Simulation summary

According to PET-OMat-S (machine-learned potential), HfNb (#11) has a volume of 20.2 Å3/atom. At the GGA-PBEsol level, CuAg2Sn (#139) shows a volume of 16.8 Å3/atom. According to vdW-DF3-opt1, BaSrPdO2Se (#139) has a volume of 19.8 Å3/atom. At the PET-MAD-S 1.6 (machine-learned potential) level, SrCuP (#194) shows a volume of 20.7 Å3/atom. According to PET-OMAD-S (machine-learned potential), VAu (#65) has a volume of 14.9 Å3/atom. According to r²SCAN, NbFe4 (#139) has a volume of 12.9 Å3/atom. At the HSE06 level, Pb4CdSTe4 (#166) (uniaxial strain ∥ [1-100]: +2%) shows a volume of 31.7 Å3/atom. At the r2SCAN+D3(BJ)-ATM level, BiAsS3 (#31) shows a volume of 24.3 Å3/atom. At the MACE-MPA-0 (machine-learned potential) level, B1 magnesium selenide shows a volume of 20.8 Å3/atom. According to GGA-PBEsol, body-centered cubic ruthenium has a volume of 13.7 Å3/atom. As measured, Ru (P63/mmc) has a volume of 13.57 Å³/atom (diffraction). At the GGA-PBEsol level, CsMgAgS2 (Cmme) (-3% biaxial strain in the (010) plane) shows a volume of 25.4 Å3/atom. At the r²SCAN level, Nb5Pb (#10) shows a volume of 18.9 Å3/atom. According to LDA, LiNbO3-type ZnGeO3 (R3c) has a volume of 9.3 Å3/atom. At the WC level, lead hafnate (#160) (under biaxial strain of -0.75% in the (0001) plane) shows a volume of 14.2 Å3/atom. When unstrained PbHfO3 (Pbam) is measured, the volume is 14.10 Å³/atom (100 K, diffraction). At the PET-MAD-S 1.6 (machine-learned potential) level, KNa2LaI6 (#146) (under biaxial strain of +1.5% in the (0001) plane) shows a volume of 43.6 Å3/atom. At the HSE06 level, TaVRu2 (#123) shows a volume of 14.4 Å3/atom.